First-principles data

DFT (r2SCAN) predicts that Ti2Si (titanium silicide) (P-62m) has a volume of 15.7 Å3/atom. r2SCAN+rVV10 predicts that Al2Si (aluminum silicide) (P-3m1) has a volume of 18.5 Å3/atom. DFT-LDA gives dihafnium silicide (Hf2Si) (I4/mcm) a volume of 17.8 Å3/atom. MS-B86bl gives HfNbN2 (hafnium niobium nitride) (Pmma) a volume of 11.1 Å3/atom. LAK gives Ag2CuAl intermetallic (Pmmm) (remark: doubtful: it relaxed to a cell whose proportions differ from the given one's by over 8%) a volume of 16.4 Å3/atom. hybrid DFT (HSE06) predicts that BeCu2SnS4 (I-42m) has a volume of 18.5 Å3/atom. PET-OMat-S+D3(BJ) (machine-learned potential) predicts that chalcopyrite zinc silicon nitride (at 15 GPa) has a volume of 9.6 Å3/atom. PET-OMAD-S (machine-learned potential) predicts that Y3CuZn2Al3 (P-62m) has a volume of 19.2 Å3/atom. r2SCAN+D3(BJ) predicts that BaMgBiF (P4/nmm) (+2% biaxial strain in the (001) plane) has a volume of 26.8 Å3/atom. hybrid DFT (HSE06) gives Ge5S2Se2Te (R3m) a volume of 23.2 Å3/atom. DFT-LDA predicts that Y2ZnSi2 (yttrium zinc silicide) (Immm) has a volume of 19.1 Å3/atom. HSE12s predicts that CuAu-I-type MnPd (uniaxial strain ε = -2.25% along [110]) has a volume of 15.7 Å3/atom. Experimentally, unstrained MnPd (P4/mmm) has a volume of 14.84 Å³/atom (diffraction). vdW-DF3-opt1 predicts that BaSrScSbO6 (F-43m) has a volume of 13.5 Å3/atom. DFT (PBEsol) gives SrMg2P2O8 (R-3) a volume of 11.2 Å3/atom. hybrid DFT (HSE06) predicts that spinel zinc gallate has a volume of 10.3 Å3/atom. optB88-vdW predicts that Zn4Hg3S6Se (R3m) (at 1 GPa) has a volume of 23.2 Å3/atom. MACE-MPA-0 (machine-learned potential) gives WMoRhRu intermetallic (Pmmm) a volume of 14.9 Å3/atom. PET-OMat-S (machine-learned potential) predicts that Ti4NbVSi4 (titanium niobium vanadium silicide) (P4/m) has a volume of 15.1 Å3/atom. hybrid DFT (HSE06) predicts that Cs2RbAsF6 (Fm-3m) (uniaxial strain ε = +1.6% along [110]) has a volume of 21.6 Å3/atom. HISS predicts that Ba2O2Te (C2/m) has a volume of 25.9 Å3/atom. r2SCAN+rVV10 gives Pb2CdI6 (lead cadmium iodide) (P-31m) (at 6 GPa) a volume of 33.2 Å3/atom. DFT-LDA gives AgPdP (F-43m) a volume of 15.9 Å3/atom. rev-vdW-DF2 gives Rb2SrCaAs2 (rubidium strontium calcium arsenide) (P-4m2) a volume of 37.7 Å3/atom. DFT (PBEsol) gives CsRbIn2I4 (C2) a volume of 46.5 Å3/atom.